First-principles data

## AlPd₆Ta [#123]
PET-OMat-S (machine-learned potential) results
lowest q = 0 optical phonon frequency ν_opt (minus sign if imaginary): 99.38 cm-1

## GaNbBr₆ [#148]
PBEsol results
computed band gap Eg: 0.3 eV

## ZnRbP [#194]
PET-OMat-S (machine-learned potential) results
cell volume per atom: 27 Å^3/atom

## ordered SnS₀.₃₇₅Se₀.₁₂₅Te₀.₅ [#166]
r²SCAN results
ΔEf: -0.3 eV/atom

## SnMn₃Nb₂ [#166]
mBEEF results
remark: doubtful: it includes the strain energy of another functional's geometry
ΔEf: 0.1 eV/atom

## PtCu₃Mo₄ [#35]
r²SCAN results
electronic density of states near the Fermi level (within about 0.2 eV): 0.614 states/eV per atom

## BeZnS2 [P-4m2], at 3 GPa
PET-OMat-S (machine-learned potential) results
cell volume per atom: 17 Å^3/atom

## InPdO₂ [#194]
r²SCAN results
electronic density of states near the Fermi level (within about 0.2 eV): 0.134 states/eV per atom

## Zn₂BeSTeSe [#5]
r²SCAN results
electron effective mass m*: 0.21 m₀

## HfTi2Te6 [P-31m], -1% biaxial strain in the (0001) plane
r²SCAN+D3(BJ) results
lattice parameter a: 6.602 angstrom
lattice parameter c: 6.654 angstrom
mass per unit volume: 6.874 g/cc
average nearest-neighbor distance ⟨dNN⟩: 2.781 angstrom
shortest Hf–neighbor distance in the first coordination shell: 2.840 angstrom
maximum distance from Hf to its first-shell neighbors: 2.840 angstrom

## trigonal BaSi2 [P-3m1], at 2 GPa
PET-OMAD-S (machine-learned potential) results
remark: without LO-TO splitting
top zone-centre optical mode: 436 cm-1
experiment: BaSi2 (orthorhombic, Pnma): highest zone-centre phonon 486 cm⁻¹ (film, Raman microscopy)

## RhLuH₆ [#166]
PBEsol results
ΔEf: -0.4 eV/atom

## Hf₂Ge [#140], -1% biaxial strain in the (001) plane
HSE06 results
lowest q = 0 optical phonon frequency ν_opt (minus sign if imaginary): 86.81 cm-1

## Pb3Nb2O8 [R-3m]
PBEsol results
electron effective mass m*: 1.45 m₀

## Mg3BN3 [P63/mmc], -1.5% biaxial strain in the (0001) plane
r²SCANh results
computed band gap Eg: 2.7 eV

## Cd₂BN₂Cl [#15]
PBEsol results
transverse acoustic velocity vT in polycrystalline form: 1.811 km/s
elastic Debye temperature θD: 235.5 K

## ordered Sr₀.₅Ca₀.₅ZnSi [#164]
HSE06 results
electronic density of states near the Fermi level (within about 0.2 eV): 0.137 states/eV per atom

## LaCaBa₁₀ [#139], -2% biaxial strain in the (100) plane
PBEsol results
electronic density of states near the Fermi level (within about 0.4 eV): 1.469 states/eV per atom
E_strain: 3.579 meV atom⁻¹
mean in-plane stress σ∥ (positive = tensile): -0.547 GPa

## PdY [#63], -2.4% uniaxial strain along [010]
MEAM (force field) results
E_strain: 7.965 meV atom⁻¹
axial stress under uniaxial loading (tensile positive): -4.973 GPa

## InBN₂ [#115], -0.75% biaxial strain in the (110) plane
r²SCAN results
lattice parameter a: 2.934 angstrom
lattice parameter c: 4.625 angstrom
mass per unit volume: 6.409 g/cc
average nearest-neighbor distance ⟨dNN⟩: 1.780 angstrom
shortest In–neighbor distance in the first coordination shell: 2.107 angstrom
maximum distance from In to its first-shell neighbors: 2.107 angstrom

## GaZr₂N [#8]
HSE06 results
computed band gap Eg: 0.0 eV

## MgPb4S5 [Immm]
N12-SX results
computed Eg^dir: 1.447 eV

## Co₃Fe₂Ge [#164], -3% uniaxial strain along [0001]
WC results
computed band gap Eg: 0.0 eV

## strontium orthogermanate [#139], +2% biaxial strain in the (001) plane, other dimensions held
PBEsol results
lowest q = 0 optical phonon frequency ν_opt (minus sign if imaginary): 115.2 cm-1
one-third of the trace of the high-frequency dielectric tensor: 4.123
isotropically averaged refractive index n(λ → ∞): 2.030
linear birefringence (e-ray index minus o-ray index): -0.019